Task: estimate the DFT-LDA result for B2 SiRu (remark: doubtful).
Answer: DOS within ~0.2 eV of EF 0.116 states/eV per atom

Task: estimate the DFT (r2SCAN) result for the platinum manganese silicide PtMnSi (F-43m).
Answer: calculated energy band gap 0.00 eV

Q: What does RPBE give for the Y-Fe compound YFe2 (Fd-3m) (same cell size and shape as ZrFe2)?
A: The magnetic moment per atom is 0.88 μ_B/atom.
When unstrained YFe2 (Fd-3m) is measured, the net moment is 0.967 μB/atom (at 4.2 K).

Q: What does DFT (PBEsol) give for a two-dimensional crystal of tin oxide SnO (ε = +4% along the shortest lattice translation, zero transverse strain)?
A: The elastic strain energy is 5.682 meV/atom and the uniaxial stress (tension positive) is 1.388 N/m.

Task: estimate the DFT (PBE) result for the sodium iron manganese oxide NaFeMnO4 (Imma) (+1.5% uniaxial deformation along [001], cell otherwise fixed).
Answer: magnetic moment per atom 0.26 μ_B/atom

Task: estimate the DFT (r2SCAN) result for TiGeSi2O8 (P3m1) (under 15 GPa pressure).
Answer: V/N 17.7 Å^3/atom

Task: estimate the DFT (PBEsol) result for WC-type TaN.
Answer: V/N 10.7 Å^3/atom
In experiments on it, the volume is 10.78 Å³/atom (diffraction).

Task: estimate the AM05 result for Co (Im-3m).
Answer: DOS within ~0.2 eV of EF 1.565 states/eV per atom, mean carrier speed at the Fermi energy 2.996 10⁵ m/s, spin polarization ratio near the Fermi energy -81.51 %, highest spin moment of any atom 1.720 μB and energy with respect to the hexagonal close-packed structure 123.6 meV/atom
As measured, Co (Im-3m) has an ordered moment of 1.7 μB (film, for Co).

Q: What does LAK give for LuGaAl2O6 (R3) (+2.4% biaxial strain in the (10-10) plane) (remark: doubtful)?
A: The reciprocal of the direction-averaged inverse hole effective mass is 2.721 m_e.

Q: What does DFT (PBE) give for the ruthenium iridium oxide RuIr3O8 (R-3) (ε_biax = -2.4% in the (0001) plane, all other strains zero)?
A: The calculated energy band gap is 0.00 eV.

Task: estimate the PBE+U result for NaVGe3O8 (P-1).
Answer: highest spin moment of any atom 1.870 μB

Q: What does DFT (PBE) give for the iron cobalt oxide FeCo2O4 (Fd-3m)?
A: The magnetic moment per atom is 0.57 μ_B/atom.
As measured, FeCo2O4 (Fd-3m) has a saturation moment per atom of 0.14 μB (spinel, 0 K).

Task: estimate the rev-vdW-DF2 result for 1T-HfSe2 (P-3m1) (-1.5% biaxial strain in the (0001) plane).
Answer: V/N 24.7 Å^3/atom

Task: estimate the DFT (PBEsol) result for CsKAgBiBr6 (F-43m) (+2.25% equibiaxial strain in (110)).
Answer: reciprocal of the direction-averaged inverse hole effective mass 0.340 m_e, elastic strain energy 3.576 meV/atom and average in-plane normal stress (+ tensile, − compressive) 0.739 GPa

Task: estimate the PET-OMat-S (machine-learned potential) result for the iron iodide FeI2 (P-3m1) (remark: doubtful: it includes the strain energy of another functional's geometry).
Answer: formation energy from the elements -0.20 eV per atom
Measurements on FeI2 (P-3m1) find a formation enthalpy of -118 kJ/mol (at 298 K, by solution calorimetry).

Q: What does DFT-LDA give for the tin phosphide SnP2 (P21/m)?
A: The frequency of the lowest Γ-point optical mode (negative values denote imaginary frequencies) is 35.62 cm-1.

Q: What does non-SCC DFTB (tight binding) give for beta-Si3N4?
A: The V/N is 10.5 Å^3/atom.
In experiments on it, the volume is 10.39 Å³/atom (150 K, diffraction).

Task: estimate the PET-OMat-S (machine-learned potential) result for Ag2CdPb (F-43m).
Answer: C11 41.75 GPa, C12 62.48 GPa and C44 4.36 GPa

Task: estimate the HSE06@PBE result for the rubidium mercury fluoride Rb2HgF4 (I4/mmm) (under 1.5 GPa pressure).
Answer: calculated Eg (direct) 5.321 eV

Task: estimate the PET-OMat-S (machine-learned potential) result for Pt3Zn3Ga2 (Pm).
Answer: formation energy from the elements -0.45 eV per atom

Task: estimate the DFT (r2SCAN) result for the sodium lanthanum zirconium oxide NaLaZr2O6 (Imm2).
Answer: V/N 13.5 Å^3/atom

Q: What does rigid-ion Morse (force field) give for pyrite-type SnO2 (Pa-3)?
A: The G_VRH is 129.2 GPa, the Young's modulus (Voigt–Reuss–Hill average) is 326.4 GPa, the energy relative to the rutile phase is 131.0 meV/atom, the polycrystalline Poisson's ratio ν (Hill average) is 0.263, the polycrystalline longitudinal sound velocity is 7.319 km s⁻¹ and the transverse elastic wave velocity in the polycrystal is 4.148 km s⁻¹.
In experiments on SnO2 (P42/mnm), the Young's modulus is 263 GPa (298 K) and the Poisson's ratio is 0.29 (single crystal, Voigt-Reuss-Hill average of ultrasonic elastic constants). In experiments on SnO2 (cassiterite (rutile structure), P42/mnm), the shear modulus is 101.8 GPa (298 K, isotropic average). In experiments on SnO2 (cassiterite, P42/mnm), the longitudinal speed of sound is 6.95 km/s (mean value for mineral). In experiments on SnO2 (rutile, P42/mnm), the transverse speed of sound is 3.84 km/s.

Task: estimate the DFT (PBE) result for ZrTiSi2 (Pmn21).
Answer: V/N 16.4 Å^3/atom

Q: What does PET-OMAD-S (machine-learned potential) give for Zr3CN2 (C2/m) (C2/m site ordering, fraction of unlike pairs = 50%)?
A: The energy measured from that of the C2/m ordering with an unlike-pair fraction of 44% is 2.591 meV/atom.

Task: estimate the MEAM (force field) result for zinc-blende AlN (ε_biax = +2% in the (111) plane, all other strains zero).
Answer: elastic strain energy 13.26 meV/atom and average in-plane normal stress (+ tensile, − compressive) 9.721 GPa

Task: estimate the DFT (r2SCAN) result for Ba3GeSe4 (Pm-3m).
Answer: formation energy from the elements -1.64 eV per atom

Q: What does PBEsol+D3(BJ) give for a two-dimensional crystal of Sn2AsPCl2 (remark: doubtful)?
A: The E_vac − E_VBM is 5.80 eV.

Task: estimate the revPBE result for the Mn-Au compound MnAu2 (I4/mmm) (+3% equibiaxial strain in (001)).
Answer: magnetic moment per atom 1.34 μ_B/atom
Experimentally, unstrained MnAu2 (tetragonal, I4/mmm) has a saturation moment per atom of 1.16 μB (in a saturating field, field-induced ferromagnetic state, extrapolated to infinite field and 0 K, magnetization).

Task: estimate the GFN1-xTB (tight binding) result for GaAlP2 (P3m1) (-0.75% uniaxial strain along [11-20]).
Answer: elastic strain energy 0.388 meV/atom and uniaxial stress (tension positive) -0.773 GPa

Q: What does DFT (r2SCAN) give for the titanium tungsten oxide TiWO5 (C2) (remark: doubtful)?
A: The me* is 2.13 m_e.

Task: estimate the DFT (PBEsol) result for ordered SrSe0.25S0.75 (Pm-3m).
Answer: formation energy from the elements -2.15 eV per atom

Q: What does RPBE give for Cd3Ta (I4/mmm) (at 8 GPa)?
A: The DOS within ~0.2 eV of EF is 0.814 states/eV per atom and the mean carrier speed at the Fermi energy is 3.599 10⁵ m/s.